Computed values

compound & space group & functional & formation energy [eV per atom] & lab value \\
\hline
ordered Cs$_{1.4}$Rb$_{0.6}$Se & No. 119 & PBE & -1.07 & - \\
ordered Na$_{0.5}$Li$_{0.5}$Au$_2$ & No. 216 & r²SCAN & -0.36 & - \\
Ga1 Ge1 U1 & No. 9 & r²SCAN & -0.38 & - \\
Mn1 Ni3 & No. 139 & r²SCAN & -0.13 & - \\
B2 Gd1 Pt5 & No. 12 & r²SCAN & -0.61 & - \\
Rh8 Ru1 & No. 139 & r²SCAN & 0.01 & - \\
B1 Mg1 Ru1 & No. 70 & r²SCAN & -0.28 & - \\
Ni3SiC & Pm-3m & r²SCAN & 0.11 & - \\
Ac2 N2 Pt1 & No. 139 & r²SCAN & -1.28 & - \\
Au1 Cl3 Li2 & No. 12 & r2SCAN+rVV10 & -1.44 & - \\
Br2 Hg3 Te2 & No. 199 & r2SCAN+D3 & -0.42 & - \\
Cl2 Zn1 & No. 62 & r²SCAN & -1.32 & Cl2 Zn1 (Pna21): formation enthalpy -415.1 kJ/mol (at 298 K) \\
Cl6 Mn1 Na3 & No. 14 & r2SCAN+U & -1.74 & - \\
Br4 Cs1 Fr1 Pd1 & No. 41 & r2SCAN+rVV10 & -1.37 & - \\
Cl6 Cr1 Rb2 Ti1 & No. 5 & r2SCAN+U+rVV10 & -1.92 & - \\
Lu2 O3 & No. 148 & r²SCAN & -3.83 & Lu2 O3 (Ia-3): formation enthalpy -1877 kJ/mol (powder, 298.15 K, assessed combustion calorimetry) \\
Be1 Mg2 Pt1 & No. 194 & r2SCAN+rVV10 & -0.51 & - \\
Br6 Mg2 Zr1 & No. 11 & r2SCAN+rVV10 & -1.62 & - \\
H1 O2 Y1 & No. 31 & r2SCAN+rVV10 & -2.87 & - \\
Ba2PbWO6 & I4/m & HSE06 & -2.33 & - \\
kyanite (Al$_2$SiO$_5$) & No. 2 & r2SCAN0 & -3.29 & formation enthalpy -2594 kJ/mol (298 K, NIST-JANAF thermochemical tables) \\
C3 V4 & No. 15 & r²SCAN & -0.64 & - \\
Fe3VO7 & R3m & r2SCAN+U & -1.88 & - \\
Ir1 Na4 O4 & No. 47 & r²SCAN & -1.22 & - \\